HSE12s predicts that a neutral Au-on-Rh antisite defect (11-fold site) in Ti3Rh4Au [R-3m, rhombohedral] (simulation box of 32 atoms) has a density of states within about 0.4 eV of the Fermi level of 0.540 states/eV per atom.
DFT (LDA) gives a FeIr5(010) slab [Cm, monoclinic] (4.1 Å slab) a work function of 4.77 eV.
DFT (r2SCAN) predicts that ScSbTe [I4/mmm] has a lattice constant a of 4.149 Å and a lattice constant c of 17.95 Å.
PET-OMat-S (machine-learned potential) gives a neutral Ta vacancy (site 2 of 5) in ordered Ta1.25Nb0.75C [Cm, monoclinic] (36-atom cell, μi = μi(pure element)) a formation energy of 4.33 eV.
HISS predicts that an ordered In0.8Al0.2N(010) slab [Cm, monoclinic] (6.9 Å slab) has an electron affinity of 4.05 eV.
DFT-PBEsol gives the (001) surface of MgSn2 [C2/m] (8.6 Å film) a density of states within about 0.2 eV of the Fermi level of 0.277 states/eV per atom.
Measurements on undoped Ca2Sb2O7 (orthorhombic, Imma) find a band gap of 4.5 eV (powder, UV-vis diffuse reflectance). hybrid DFT (HSE06) predicts that a P atom occupying an O lattice site (2-fold site) in calcium pyroantimonate [Imma, orthorhombic] (site fraction 1/28) has a computed widest gap near the Fermi level of 1.627 eV, a computed gap between filled and empty levels of 1.627 eV, a net spin moment of the cell of 1 μB and a largest spin moment on one atom of 0.487 μB.
hybrid DFT (HSE06) predicts that a V5Cr4Zn(101) slab [P4/mmm, tetragonal] (8.6 Å slab) has a computed band gap of 0.00 eV.
hybrid DFT (HSE06) gives a Hf2AlC MAX phase(10-10) slab [P6_3/mmc, hexagonal] (5.6 Å slab) a work function of 4.34 eV.
DFT (r2SCAN) gives a Hf2Ni2Ga(101) slab [P4/mbm, tetragonal] (11.8 Å slab) a surface energy of 2.15 J/m2.
DFT-PBEsol predicts that a PdAu2Al6(100) slab [Immm, orthorhombic] (8.5 Å slab) has a work function of 4.52 eV.
DFT-PBEsol predicts that MgIn6Sn2 [P-3m1, trigonal] has a lattice constant a of 5.171 Å, a lattice constant c of 9.889 Å, a density of 6.894 g/cm³, a mean distance to the nearest neighbour of 3.138 Å and a shortest distance between two atoms of 3.078 Å.
Experimentally, Mg2BiPO6 (Pnma) has a volume of 12.25 Å³/atom (diffraction). MACE-MPA-0 (machine-learned potential) gives Mg2BiPO6 [Cmcm] a volume of 12.8 Å³/atom.
r2SCAN+rVV10 predicts that a P atom occupying an O lattice site (site 3 of 3) in strontium tellurite [P2_1/c, monoclinic] (site fraction 1/24) has a substitution energy of 5.33 eV.
r2SCAN+rVV10 predicts that a Mg atom occupying an Al lattice site in InAlO3 [R3c, rhombohedral] (site fraction 1/8) has a computed widest gap near the Fermi level of 3.184 eV and a computed gap between filled and empty levels of 0.000 eV.
SevenNet-0 (machine-learned potential) predicts that a VMoMnFeAl(11-20) slab [R3m, rhombohedral] (8.1 Å slab) has a surface energy of 2.21 J/m2.
DFT (LDA) gives a sheet of Sn2GeS2Se4 [C2/m] (1 layer) (remark: doubtful: it includes the strain energy of another functional's geometry) a formation energy of -0.26 eV/atom.
DFT (r2SCAN) gives a (001) film of Ti2Rh3 (about 8 Å thick) a density of states within about 0.2 eV of the Fermi level of 0.976 states/eV per atom.
DFT-PBEsol gives Ba2Au [Fd-3m, cubic] a volume of 47.4 Å³/atom.
PBEsol+D3(BJ)-ATM predicts that a Nb atom occupying a U lattice site in UPt2Si2 [Fmmm, orthorhombic] (site fraction 1/6) (remark: doubtful: the moment doesn't fit the electron count, so bands are partly filled on this k-mesh) has a net spin moment of the cell of 2.333 μB and a largest spin moment on one atom of 1.992 μB.
vdW-DF2 predicts that ordered In0.5Ga0.25Al0.25Te [C2, monoclinic] (remark: doubtful: it includes the strain energy of another functional's geometry) has a formation energy of -0.36 eV/atom.
DFT (r2SCAN) gives P substituting for Se (site 2 of 4) in Zn7S3Se4 [R3m] (1 in 12) (remark: doubtful: the moment doesn't fit the electron count, so bands are partly filled on this k-mesh) a net spin moment of the cell of 0.556 μB and a largest spin moment on one atom of 0.114 μB.
DFT-PBEsol predicts that a Cu atom occupying a Ru lattice site in RuCoNi2 [P-6m2, hexagonal] (25% Cu doping) has a lattice constant a of 2.520 Å, a lattice constant c of 8.115 Å, a mean distance from the doped site to its 12 nearest neighbours of 2.538 Å and a change in volume per atom of -1.583 %.
DFT-PBEsol predicts that a Ta3Mo(001) slab [P2_1/m, monoclinic] (11.0 Å slab) has a surface energy of 3.04 J/m2.
EAM (force field) gives a TaPt(110) slab [P4/mmm, tetragonal] (17.8 Å slab) a surface energy of 1.99 J/m2.
As measured, NaVO3 (C2/c) has a formation enthalpy of -1147 kJ/mol (monoclinic, 298 K). r2SCAN+D3(BJ) predicts that alpha-sodium trioxovanadate(V) has a formation energy of -2.50 eV/atom.
DFT-PBEsol gives Sc3CP [Cmcm, orthorhombic] (remark: doubtful: the average over energy may be far from the value at the Fermi level itself, and can even change the other way) a density of states within about 0.4 eV of the Fermi level of 0.746 states/eV per atom.
r2SCAN+rVV10 gives a two-dimensional structure of Hf3S2SeTe3 [P31m, trigonal] (layer count 2) an ionization potential of 4.89 eV.
In the lab, undoped CaTiO3 (Pnma) shows a band gap of 3.5 eV (approximate value). r2SCAN+D3(BJ)-ATM predicts that a F atom occupying an O lattice site in calcium titanium oxide [R-3, rhombohedral] (site fraction 1/24) has a computed widest gap near the Fermi level of 3.639 eV and a computed gap between filled and empty levels of 0.430 eV.
PBEsol+DMFT gives a two-dimensional structure of Ag2CrBr6 [R-3, rhombohedral] (layer count 2) a computed band gap of 0.00 eV.
hybrid DFT (HSE06) predicts that a PdAg3(10-11) slab [P6_3/mmc, hexagonal] (10.1 Å slab) has a work function of 4.34 eV.
DFT (r2SCAN) predicts that La2AgAu [Pmn2_1, orthorhombic] has a volume of 28.0 Å³/atom.